First-principles data

r2SCAN+rVV10 run on lithium trihydrogen selenite (Li(H₂SeO₃)(HSeO₃)) in Pc finished: volume = 10.4 Å³/atom; vs lab value: volume = 10.82 Å³/atom (diffraction)
r2SCAN with spin-orbit coupling, by independent particles and with the shift to HSE06's gap, at 589 nm run on potassium iodide (KI) in Fm-3m, structure from r2SCAN with the rVV10 vdW correction finished: refractive index = 1.76, birefringence = 0.000; vs lab value: refractive index = 1.667 (cubic, at 589 nm)
vdW-DF-cx run on zinc-blende aluminium nitride finished: TO phonon at Γ = 651 cm⁻¹; vs lab value: zone-centre TO phonon = 655 cm⁻¹ (zincblende)
r2SCAN+D3 run on BaY2CuO5 in Pnma finished: spin moment of Cu = 0.63 μB; vs lab value: ordered moment = 0.55 μB (orthorhombic Pnma, for Cu, neutron diffraction)
SCAN run on cubic barium difluoride finished: bulk modulus = 62 GPa; vs lab value: bulk modulus = 58.1 GPa (298 K, ultrasonic pulse superposition)
G₀W₀@r2SCAN+U run on CdI2-type cobaltous bromide, cell and atomic positions from r²SCAN+U+rVV10 finished: calculated band gap = 4.25 eV; vs lab value: CoBr2 (P-3m1): band gap = 3.0 eV (film, 1 layer, scanning tunnelling spectroscopy)
PBE0 run on Cs₂Hg₃I₈ in Cm (remark: it relaxed far from the starting structure) finished: volume = 51.4 Å³/atom; vs lab value: volume = 45.23 Å³/atom (294 K, diffraction)
vdW-DF-cx run on disilver tungstate (Ag₂WO₄) in Pnn2 (remark: without LO-TO splitting) finished: highest zone-center phonon frequency = 855 cm-1; vs lab value: Ag2WO4 (Fd-3m): highest zone-centre phonon = 912 cm⁻¹ (powder, micro-Raman)
HSE06+D3 run on Heusler Ru₂MnGa in Fm-3m (remark: in its own antiferromagnetic order) finished: net magnetic moment = 0.00 μB/atom
hybrid DFT (HSE06) run on platinum diarsenide (PtAs₂) in Pa-3, with r2SCAN cell and atomic positions finished: calculated least direct gap = 1.43 eV
optB86b-vdW run on tin hexaselenohypodiphosphate (Sn₂P₂Se₆) in P2₁/c finished: calculated band gap = 1.27 eV; vs lab value: band gap = 1.73 eV (single crystal)
PBE+D3 run on CaF2-type cobalt disilicide finished: formation energy = -0.57 eV/atom; vs lab value: formation enthalpy = -24.6 kcal/mol (298 K)
B3LYP run on hcp Mg in P63/mmc finished: lattice constant a = 3.222 Å, lattice constant c = 5.110 Å; vs lab value: a = 3.21, c = 5.21 Å (hcp, 298 K)
r2SCAN+rVV10 run on BaCoF₄ in Cmc2₁ finished: volume = 14.5 Å³/atom; vs lab value: volume = 15.02 Å³/atom (diffraction)
DFT (LDA) run on Pb₃Bi(PO₄)₃ in Cc finished: lattice constant a = 10.255 Å, lattice constant b = 14.479 Å, lattice constant c = 8.872 Å, cell angle β = 125.25 degrees
vdW-DF-cx run on AlB2-type TaB2 in P6/mmm finished: isotropic shear modulus = 202 GPa, isotropic Young's modulus = 499 GPa, isotropic Poisson's ratio = 0.234, elastic constant C11 = 606 GPa, elastic constant C12 = 144 GPa, elastic constant C13 = 215 GPa; vs lab value: shear modulus = 228 GPa (powder), Young's modulus = 551 GPa
r2SCAN+D4 run on GaCl3 in C2/m finished: formation energy = -1.35 eV/atom; vs lab value: formation enthalpy = -525 kJ/mol (298 K, thermochemical tables)
hybrid DFT (HSE06) run on face-centered cubic elemental lead finished: lattice constant a = 4.979 Å; vs lab value: a = 4.95 Å (fcc (A1), 293 K, 99.99% purity, X-ray diffraction)
r2SCAN+D3 run on cerium monosulfide (CeS) in Fm-3m finished: isotropic shear modulus = 46.3 GPa, isotropic Young's modulus = 116 GPa, isotropic Poisson's ratio = 0.251, elastic constant C11 = 208 GPa, elastic constant C12 = 12.3 GPa, elastic constant C13 = 12.3 GPa
AM05 run on GdAl2 in Fd-3m finished: elastic constant C33 = 175 GPa, elastic constant C44 = 63.7 GPa, elastic constant C66 = 63.7 GPa; vs lab value: C44 = 64.61 GPa (4 K, measured elastic constants)
revPBE+D3 run on zircon-type yttrium vanadate finished: formation energy = -2.94 eV/atom
r2SCAN+rVV10 run on rock-salt baria finished: lattice constant a = 5.518 Å; vs lab value: a = 5.54 Å (NaCl type)
MS2 run on LiCu₃TiS₄ in P-43m finished: formation energy = -0.83 eV/atom
revPBE+D3 run on CuB2O4 in I-42d (remark: of the electrons alone, at long wavelengths) finished: refractive index = 2.21, birefringence = 0.185; vs lab value: refractive index = 1.75 (at 589 nm), size of the birefringence = 0.0031 (at 800 nm, 293 K, static birefringence at the 1.55 eV probe energy)